[PBEsol] orthorhombic AgSbS₂ (space group No. 47), (001) plane strained biaxially by +1.6%: D(E) averaged from about 0.2 eV below to about 0.2 eV above EF = 0.539 states/eV per atom, mean magnitude of the group velocity on the Fermi surface = 5.245 10⁵ m/s, strain energy = 2.136 meV per atom, average in-plane stress (σxx + σyy)/2 (tensile > 0) = 0.909 GPa
[PBE] LaRu2Si2 (space group I4/mmm): D(E) averaged from about 0.2 eV below to about 0.2 eV above EF = 0.435 states/eV per atom
[PBE] AgLu2Ge2 (space group P4/mbm), on the lattice of AgY2Ge2: D(E) averaged from about 0.2 eV below to about 0.2 eV above EF = 0.452 states/eV per atom
[LDA] ω-Ti, +1.6% biaxial strain parallel to (112̄0), zero out-of-plane strain: D(E) averaged from about 0.2 eV below to about 0.2 eV above EF = 0.996 states/eV per atom, strain energy = 7.467 meV per atom, average in-plane stress (σxx + σyy)/2 (tensile > 0) = 4.565 GPa
[optB88-vdW] orthorhombic FeNiB (space group No. 69): D(E) averaged from about 0.2 eV below to about 0.2 eV above EF = 0.819 states/eV per atom, spin polarization near the Fermi level = -12.32 %, maximum local spin moment = 1.742 μ_B
[PBEsol] rhombohedral TiAl₃O₆ (space group No. 146), using the YAl₃O₆ cell parameters: D(E) averaged from about 0.2 eV below to about 0.2 eV above EF = 0.519 states/eV per atom, spin polarization near the Fermi level = 100 %, maximum local spin moment = 0.866 μ_B
[r2SCAN+rVV10] HgRuAs2 (space group R3m): D(E) averaged from about 0.2 eV below to about 0.2 eV above EF = 0.796 states/eV per atom, mean magnitude of the group velocity on the Fermi surface = 3.769 10⁵ m/s
[LDA (VWN)] HfNb2N3 (space group P-3m1): D(E) averaged from about 0.2 eV below to about 0.2 eV above EF = 0.421 states/eV per atom
[rev-vdW-DF2] orthorhombic TiW₂NbSi₄ (space group No. 25): D(E) averaged from about 0.2 eV below to about 0.2 eV above EF = 0.502 states/eV per atom
[PBEsol] B2 ScAl (space group No. 221): D(E) averaged from about 0.2 eV below to about 0.2 eV above EF = 0.396 states/eV per atom, mean magnitude of the group velocity on the Fermi surface = 4.563 10⁵ m/s, modulus of rigidity (Hill average) = 44.40 GPa, Young's modulus (Voigt–Reuss–Hill average) = 112.7 GPa, second-order elastic constant C11 = 98.20 GPa, second-order elastic constant C12 = 72.86 GPa
[PBE] HfTiO2 (space group R-3m), at 15 GPa: D(E) averaged from about 0.2 eV below to about 0.2 eV above EF = 0.570 states/eV per atom, mean magnitude of the group velocity on the Fermi surface = 4.323 10⁵ m/s
[WC] NbPdGe (space group P4/nmm): D(E) averaged from about 0.2 eV below to about 0.2 eV above EF = 0.670 states/eV per atom
[WC] B2 NiAl (space group Pm-3m): D(E) averaged from about 0.2 eV below to about 0.2 eV above EF = 0.413 states/eV per atom, mean magnitude of the group velocity on the Fermi surface = 7.369 10⁵ m/s
[PBE] L12 Pt₃Ag: D(E) averaged from about 0.2 eV below to about 0.2 eV above EF = 0.942 states/eV per atom
[PBE] trigonal Co₂ZrSi₆ (space group No. 164): D(E) averaged from about 0.2 eV below to about 0.2 eV above EF = 0.308 states/eV per atom
[PBEsol] trigonal ordered Hf₀.₅Ti₀.₅N (space group No. 164) (remark: doubtful): D(E) averaged from about 0.2 eV below to about 0.2 eV above EF = 0.331 states/eV per atom
[PBEsol] hexagonal close-packed Ni, (112̄0) plane strained biaxially by -0.8%: D(E) averaged from about 0.2 eV below to about 0.2 eV above EF = 1.978 states/eV per atom, mean magnitude of the group velocity on the Fermi surface = 2.137 10⁵ m/s, spin polarization near the Fermi level = -83.02 %, maximum local spin moment = 0.628 μ_B, strain energy = 1.666 meV per atom, average in-plane stress (σxx + σyy)/2 (tensile > 0) = -3.006 GPa; vs expt.: unstrained Ni (Fm-3m): ordered moment 0.62 μB (for Ni, neutron scattering)
[rev-vdW-DF2] trigonal NbPtS₂Se₂ (space group No. 156): D(E) averaged from about 0.2 eV below to about 0.2 eV above EF = 0.431 states/eV per atom, modulus of rigidity (Hill average) = 28.72 GPa, Young's modulus (Voigt–Reuss–Hill average) = 70.86 GPa, second-order elastic constant C11 = 144.1 GPa, second-order elastic constant C12 = 40.68 GPa, second-order elastic constant C13 = 20.83 GPa
[PBE] tetragonal MgAg₅P (space group No. 123): D(E) averaged from about 0.2 eV below to about 0.2 eV above EF = 0.322 states/eV per atom
[PBEsol] orthorhombic ordered TaAs₀.₅P₀.₅ (space group No. 44): D(E) averaged from about 0.2 eV below to about 0.2 eV above EF = 0.142 states/eV per atom
[PBE] monoclinic IrPtGeSi (space group No. 6), (001) plane strained biaxially by -1.5%: D(E) averaged from about 0.2 eV below to about 0.2 eV above EF = 0.156 states/eV per atom, strain energy = 7.026 meV per atom, average in-plane stress (σxx + σyy)/2 (tensile > 0) = -4.789 GPa
[r2SCAN] MoReSe4, sheet, +2.25% uniaxial strain along a shortest lattice vector: D(E) averaged from about 0.2 eV below to about 0.2 eV above EF = 0.543 states/eV per atom
[PBEsol+D3(BJ)] Ga2NSb (space group P-4m2) (remark: doubtful): D(E) averaged from about 0.2 eV below to about 0.2 eV above EF = 0.338 states/eV per atom
[r2SCAN] cubic GaSb (space group No. 221): D(E) averaged from about 0.2 eV below to about 0.2 eV above EF = 0.513 states/eV per atom